trigonal Zn₄SSe₂Te [P3m1], (112̄0) surface, 4.0-Å-thick slab by DFT (PBEsol) -> avg. NN distance r_NN 2.341 Å, distance between the top and bottom atomic planes of the slab 2.877 Å, shortest interatomic distance 2.237 Å
rhombohedral Ga₂AlInO₆ [R3] by DFT (PBE) -> S-wave velocity of the polycrystalline material 3.779 km s⁻¹, Debye temperature from elastic constants 575.2 K
wurtzite CdTe [P6₃mc], (101̄0) surface, 4.0-Å-thick slab by PBE+D3 -> ionisation energy 5.30 eV [expt.: CdTe (F-43m): ionisation energy 5.7 eV]
rock-salt PbSe [Fm-3m], (110) surface, 19.2 Å film by DFT (LDA) -> avg. NN distance r_NN 2.923 Å, distance between the top and bottom atomic planes of the slab 16.99 Å, shortest interatomic distance 2.856 Å
K2PbP3 [R-3m] by DFT (LDA) (remark: doubtful: the cell and its end members may not have kept one structure) -> mixing energy relative to KPb₂ and KP₂ in the Fd3̄m structure 2.750 meV/atom
ZrSeTe [P3m1], sheet, 2 layers by PBE+SOC -> electronic density of states near the Fermi level (within about 0.2 eV) 0.265 states/eV per atom
monoclinic GeSi₃ [C2/m] by PET-MAD-S 1.6 (machine-learned potential) -> average volume per atom 20.8 Å3/atom
orthorhombic SnGeO₄ [Pnc2], neutral Ge-on-Sn antisite (GeSn), 24 atoms/cell by hybrid DFT (HSE06) -> calculated largest eigenvalue gap in the neighborhood of the Fermi level 2.812 eV, calculated electronic gap between occupied and empty levels 2.812 eV
Rh2O3(III)-type In₂O₃, neutral interstitial O (Oᵢ), 40-site supercell, μ_O at the O-rich limit by DFT (r2SCAN) -> energy of formation 1.81 eV
trigonal GaAl₂P₃ [P3m1], (112̄0) surface, 5.8-Å-thick slab by optB88-vdW -> ionisation energy 5.69 eV
monoclinic In₃GaSb₄ [Cm], (0 1 0) surface, 6.9-Å-thick slab by DFT (PBE) -> ionisation energy 4.61 eV
K3NaTeSeO8 [P3m1] by MACE-MPA-0 (machine-learned potential) -> highest Gamma-point phonon wavenumber of the calculated cell 827.3 1/cm
Pb3Cd2SeTe4 [R-3m], (11-20) surface, 8.8 Å film by DFT (PBE) -> electron affinity 3.89 eV
orthorhombic Mn₂Fe₃ [Fmmm], (0 1 0) surface, 5.9-Å-thick slab by DFT (PBEsol) (remark: doubtful) -> surface energy σ 3.08 J m⁻²
rhombohedral PdGa₂Al₂Ge [R3m], (112̄0) surface, 6.4-Å-thick slab by DFT (PBE) -> electronic density of states near the Fermi level (within about 0.2 eV) 0.383 states/eV per atom
monoclinic Ga₂AsP [Cm] by DFT (PBE) (remark: doubtful: it includes the strain energy of another functional's geometry) -> formation energy from the elements -0.38 eV per atom
ZrO2 [P42/nmc], (100) surface, 9.0 Å film by DFT (LDA) -> electron affinity 2.49 eV [expt.: ZrO2 (phase not stated): electron affinity 2.07 eV]
orthorhombic WMo₃ [Immm], (0 1 0) surface, 8.9-Å-thick slab by DFT (PBEsol) -> surface energy σ 3.24 J m⁻²
Ge3Sn5 [Cm] by DFT (PBEsol) -> calculated density 5.599 g/cm^3, avg. NN distance r_NN 2.606 Å, unit-cell parameter a 14.58 Å, lattice parameter b 4.394 Å, lattice constant c 7.623 Å, β angle of the conventional unit cell 99.82 degrees
cubic Ta [Im3̄m], (1 1 0) surface, 11.6-Å-thick slab by DFT (PBE) -> WF 4.29 eV [expt.: work function 4.8 eV (bcc, (110) face)]
epsilon-InSe, atomically thin sheet, thickness of 2 layers by DFT (LDA) -> electron effective mass 0.14 m_0
hexagonal LiZn₃ [P6₃/mmc], Cu replacing Li (CuLi), substituted fraction x = 1/6 by DFT (r2SCAN) -> unit-cell parameter a 5.418 Å, lattice constant c 4.298 Å, average nearest-neighbor distance at the 12-coordinate dopant site 2.675 Å, per-atom volume change ΔV/V_0 -0.968 %
PdSe2 [Pa-3], Br substituting for Se, 1 in 16 by DFT (PBE) (remark: doubtful: it includes the strain energy of another functional's geometry) -> energy of substitution 0.28 eV
orthorhombic Ni₂CuSn [Cmcm], (0 0 1) surface, 8.6-Å-thick slab by DFT (LDA) -> WF 4.95 eV